Within GGA-PBE, Cr₆InY₁₂ (R-3, no. 148) is found to have an atomic volume of 26.3 Å³ per atom.
Within GGA-PBEsol, wurtzite CdO (P6₃mc, no. 186) (biaxial ε∥ = +1%, (0001) plane) is found to have an atomic volume of 16.3 Å³ per atom. In experiments on unstrained CdO (Fm-3m), the volume is 12.95 Å³/atom (diffraction).
Cr3Si-type AlMo₃ (biaxial ε∥ = +2.4%, (001) plane) was studied in r²SCAN, where its atomic volume equals 15.7 Å³ per atom.
MgAlB2C2 (Pmm2) was studied in PET-OMat-S (machine-learned potential), where its atomic volume equals 10.7 Å³ per atom.
NaCl-type INa was studied in GGA-PBE, where its atomic volume equals 34.8 Å³ per atom. In experiments on INa (Fm-3m), the volume is 33.90 Å³/atom (diffraction).
SnSi3C2Ge2 (Pm) (at 5 GPa) was studied in r²SCAN, where its atomic volume equals 15.0 Å³ per atom.
Within PET-MAD-S 1.6 (machine-learned potential), Li4Cd2HfGeS8 (Pm) (at 0.5 GPa) is found to have an atomic volume of 21.8 Å³ per atom.
IrLaSi₃ (I4mm, no. 107) (biaxial ε∥ = -2%, (001) plane) was studied in r²SCAN, where its atomic volume equals 17.7 Å³ per atom. Experimentally, unstrained IrLaSi3 (I4mm) has a volume of 17.99 Å³/atom (diffraction).
Within Stillinger-Weber (force field), zinc-blende SZn (+0.5% axial strain in the [110] direction) is found to have an atomic volume of 19.8 Å³ per atom. Measurements on unstrained SZn (F-43m) find a volume of 20.51 Å³/atom (diffraction).
TaZrSi2 (Pmc21) was studied in MACE-MPA-0 (machine-learned potential), where its atomic volume equals 16.5 Å³ per atom.
C₄Ge₂Si₅Sn (Cm, no. 8) (biaxial ε∥ = +0.75%, (010) plane) was studied in SevenNet-l3i5 (machine-learned potential), where its atomic volume equals 14.7 Å³ per atom.
Within GGA-PBEsol, rock-salt CdS (Fm-3m, no. 225) is found to have an atomic volume of 19.6 Å³ per atom. In experiments on CdS (F-43m), the volume is 24.81 Å³/atom (diffraction).
CoMnS₂ (R-3m, no. 166) (+2% axial strain in the [0001] direction) was studied in CHGNet 0.3.0 (machine-learned potential), where its atomic volume equals 14.2 Å³ per atom.
Within GGA-PBE, O₈Si₃Sn (R3m, no. 160) is found to have an atomic volume of 19.8 Å³ per atom.
Ge₂Sb₂Se₅ (Cm, no. 8) was studied in PET-OMAD-S (machine-learned potential), where its atomic volume equals 25.2 Å³ per atom.
Within PET-MAD-S 1.6 (machine-learned potential), B1 CZr (biaxial ε∥ = +0.8%, (110) plane) is found to have an atomic volume of 13.3 Å³ per atom. When unstrained CZr (Fm-3m) is measured, the volume is 12.98 Å³/atom (298 K, diffraction).
wurtzite HgSe was studied in GGA-PBEsol, where its atomic volume equals 28.9 Å³ per atom. Experimentally, HgSe (F-43m) has a volume of 28.15 Å³/atom (diffraction).
Within r²SCAN, CSi₅Sn₂ (P-42m, no. 111) is found to have an atomic volume of 20.2 Å³ per atom.
10H-CSi (P3m1, no. 156) (+2% axial strain in the [1-100] direction) was studied in GGA-PBE, where its atomic volume equals 10.6 Å³ per atom. When unstrained CSi (P3m1) is measured, the volume is 10.34 Å³/atom (diffraction).
Co₄IrSi₁₀ (C2/m, no. 12) was studied in GGA-PBE, where its atomic volume equals 13.3 Å³ per atom.
Within PET-OMAD-S (machine-learned potential), O₆SnSr₂Ta (P4/mmm, no. 123) (at 5 gigapascals) is found to have an atomic volume of 13.1 Å³ per atom.
Within rev-vdW-DF2, Mo₃NbS₇Se (Pm, no. 6) (biaxial ε∥ = -3%, (001) plane) is found to have an atomic volume of 17.6 Å³ per atom.
Cu₃S₂Se (P3m1, no. 156) was studied in GGA-PBE, where its atomic volume equals 18.7 Å³ per atom.
Within GGA-PBE, Fe₂O₆PbTi (R3, no. 146) is found to have an atomic volume of 11.7 Å³ per atom.